PET-OMat-S (machine-learned potential) run on Ca2Pd (space group P-62m) (remark: without LO-TO splitting) finished: ω_max(Γ) = 225 cm⁻¹
DFT-PBEsol run on ZnPd₄Ti₄ (space group I4/mmm, tetragonal) (remark: without LO-TO splitting) finished: ω_max(Γ) = 281 cm⁻¹
PET-OMat-S (machine-learned potential) run on Ti2IrGe2 (space group C2/m) (remark: without LO-TO splitting) finished: ω_max(Γ) = 265 cm⁻¹
MACE-MPA-0 (machine-learned potential) run on VMoCr₂N₄ (space group P6̄m2, hexagonal) (remark: without LO-TO splitting) finished: ω_max(Γ) = 515 cm⁻¹
DFT-PBEsol run on TaHf₂Si₂ (space group P4/mbm, tetragonal) (remark: without LO-TO splitting) finished: ω_max(Γ) = 454 cm⁻¹
DFT-PBEsol run on Ti₆C₅ (space group C2/m, monoclinic) (remark: without LO-TO splitting) finished: ω_max(Γ) = 720 cm⁻¹
MEAM (force field) run on Pd6Al5 (space group Immm) (remark: without LO-TO splitting) finished: ω_max(Γ) = 335 cm⁻¹
DFT (LDA) run on Ag₂CaS₂ (space group P3̄m1, trigonal) (remark: without LO-TO splitting) finished: ω_max(Γ) = 268 cm⁻¹
MACE-MPA-0 (machine-learned potential) run on strontium chromate (space group I4₁/a, tetragonal) (remark: without LO-TO splitting) finished: ω_max(Γ) = 908 cm⁻¹ [experiment: SrCrO4 (P21/c): highest zone-centre phonon = 970 cm⁻¹ (single crystal, Raman spectroscopy)]
MACE-MPA-0 (machine-learned potential) run on Al₂CuAgTe₄ (space group I4̄2m, tetragonal) (remark: without LO-TO splitting) finished: ω_max(Γ) = 295 cm⁻¹
DFT-PBEsol run on Co₈Fe (space group I4/mmm, tetragonal) (remark: without LO-TO splitting) finished: ω_max(Γ) = 274 cm⁻¹
PET-OMat-S (machine-learned potential) run on Ga₄InAs₅ (space group Cm, monoclinic) (remark: without LO-TO splitting) finished: ω_max(Γ) = 246 cm⁻¹
DFT-PBEsol run on SrMg4Ga2 (space group Cmmm) (remark: without LO-TO splitting) finished: ω_max(Γ) = 253 cm⁻¹
PET-OMAD-S (machine-learned potential) run on IrV₃Zr₂ (space group P6₃/mmc, hexagonal) (remark: without LO-TO splitting) finished: ω_max(Γ) = 315 cm⁻¹
PET-OMAD-S (machine-learned potential) run on CdPb₂S₃ (space group Cmcm, orthorhombic) (remark: without LO-TO splitting) finished: ω_max(Γ) = 254 cm⁻¹
rVV10 run on SnZrHf₂S₈ (space group C2/m, monoclinic) (remark: without LO-TO splitting) finished: ω_max(Γ) = 320 cm⁻¹